Computed values

Within HSE06@PBE, a 2D form of Sb$_{2}$Se$_{2}$Te (-3% biaxial strain in its plane) is found to have a calculated band gap of 1.35 eV. monoclinic Ge$_{3}$Si$_{3}$N$_{8}$ (C2, #5) (+2.4% biaxial strain in the (010) plane) was studied in HSE06@PBE, where its calculated band gap equals 3.91 eV. A 2D form of BiAs$_{5}$Se$_{2}$Te$_{7}$ (on the lattice of BiSb5Se2Te7) was studied in BLYP, where its calculated band gap equals 0.34 eV. GeSiO4 (Cmmm) (+2.4% biaxial strain in the (001) plane, other dimensions held) was studied in HSE06@PBE, where its calculated band gap equals 4.49 eV. orthorhombic Hg$_{2}$Au$_{2}$Ca$_{3}$Sr$_{3}$ (Amm2, #38) (-1% biaxial strain in the (001) plane) was studied in DFT (PBEsol), where its calculated band gap equals 0.00 eV. Within BLYP, tetragonal Al$_{4}$Ba (I4/mmm, #139) (-1.5% uniaxial strain along [001]) is found to have a calculated band gap of 0.00 eV. Within DFT (LDA), tetragonal Al$_{2}$Ru (I4/mmm, #139) (at 20 GPa) is found to have a calculated band gap of 0.00 eV. When Al2Ru (Fddd) at ambient pressure is measured, the band gap is 0.3 eV (polycrystal, 95% dense, Arrhenius fit of resistivity above 500 K). Within DFT (PBEsol), a 2D form of CuCa$_{2}$O$_{2}$Br$_{2}$ (+2.4% biaxial strain in its plane) is found to have a calculated band gap of 0.00 eV. Within DFT (LDA), Hf3ZrO8 (C2/m) (-3% biaxial strain in the (001) plane) is found to have a calculated band gap of 3.80 eV. Within WC, tetragonal AlInP$_{2}$ (P$\bar{4}$m2, #115) (+2% biaxial strain in the (001) plane) is found to have a calculated band gap of 1.29 eV. As measured, Al0.5In0.5P (alloy, F-43m) has a smallest direct gap of 2.69 eV (film, 5 K). hexagonal Al$_{3}$Ta$_{3}$C$_{5}$ (P6$_{3}$/mmc, #194) (-0.5% uniaxial strain along [1-100]) was studied in DFT (PBEsol), where its calculated band gap equals 0.00 eV. tetragonal InSc$_{2}$YN$_{4}$ (P4mm, #99) was studied in MS2, where its calculated band gap equals 0.75 eV. Zn2HfO4 (Fd-3m) was studied in HSE06@PBE, where its calculated band gap equals 4.29 eV. alpha-AlPO$_{4}$ (-0.8% biaxial strain in the (11-20) plane) was studied in PBE0@PBE, where its calculated band gap equals 8.55 eV. As measured, unstrained AlPO4 (phase not stated) has an optical gap of 8.1 eV. tetragonal LiKSe (P4/nmm, #129) (+1.6% uniaxial strain along [100], other dimensions held) was studied in GW (G₀W₀@PBE), where its calculated band gap equals 4.18 eV. tetragonal In$_{2}$CuLiSe$_{4}$ (I$\bar{4}$, #82) (-3.6% biaxial strain in the (001) plane) was studied in hybrid DFT (HSE06), where its calculated band gap equals 1.30 eV. Experiment gives unstrained In2CuLiSe4 (alloy, I-42d) a band gap of 1.5 eV. Within HSE06+D3(BJ), ZnV2O6 (C2) (at 10 GPa) is found to have a calculated band gap of 3.45 eV. In experiments on ZnV2O6 (C2), the optical gap is 2.09 eV (from a Tauc plot for an indirect gap, at an unstated temperature, by diffuse reflectance, on a powder). Within HSE06@PBE, Cd3Zn3S4Se2 (P3m1) (-2% biaxial strain in the (0001) plane) is found to have a calculated band gap of 1.43 eV. rhombohedral InBGaAl$_{2}$N$_{5}$ (R3m, #160) was studied in HSEsol, where its calculated band gap equals 2.21 eV. rhombohedral Tl$_{3}$AsSe$_{3}$ (R3m, #160) (on the lattice of Tl3AsS3) was studied in hybrid DFT (HSE06), where its calculated band gap equals 0.85 eV. Experimentally, unstrained Tl3AsSe3 (R3m) has a band gap of 1.3 eV. C15 Bi$_{2}$K (+3.6% biaxial strain in the (001) plane) was studied in rSCAN, where its calculated band gap equals 0.00 eV. In the lab, unstrained Bi2K (Fd-3m) shows a band gap of 0 eV (a metal, no gap). trigonal Ga$_{4}$Te$_{3}$Se (P3m1, #156) (+3% uniaxial strain along [0001]) was studied in HSE06@PBE, where its calculated band gap equals 1.12 eV. MgZnO2 (P3m1) was studied in DFT (PBEsol), where its calculated band gap equals 1.73 eV. Measurements on MgZnO2 (alloy, P63mc) find a band gap of 4.5 eV (film). Within DFT (PBEsol), orthorhombic Pd$_{5}$Pt$_{5}$Ba$_{2}$ (Cmmm, #65) is found to have a calculated band gap of 0.00 eV. natisite-type TiLi$_{2}$SiO$_{5}$ was studied in HSEsol, where its calculated band gap equals 5.16 eV. Within DFT (PBE), a 2D form of InYTe$_{2}$Cl$_{2}$ (+1.2% biaxial strain in its plane) is found to have a calculated band gap of 1.87 eV. monoclinic CdCaBr$_{4}$ (P2/m, #10) was studied in HSE06@PBE, where its calculated band gap equals 4.13 eV. Within PW91, ilmenite (FeTiO$_{3}$) is found to have a calculated band gap of 0.00 eV. A sheet of GeSSe was studied in DFT (PBE) (remark: doubtful: so small a gap may close between the k-points), where its calculated band gap equals 0.09 eV. Within DFT (PBEsol), monoclinic Sn$_{4}$Ni$_{3}$Pd (Pm, #6) (+3% biaxial strain in the (100) plane) is found to have a calculated band gap of 0.00 eV. Within RPBE, monoclinic ZrTiO$_{4}$ (Pc, #7) is found to have a calculated band gap of 2.99 eV. In the lab, ZrTiO4 (alloy, Pbcn) shows a band gap of 3.65 eV (diffuse reflectance at room temperature). Cu2CoAl (P-3m1) (+0.75% uniaxial strain along [0001]) was studied in DFT (PBE), where its calculated band gap equals 0.00 eV.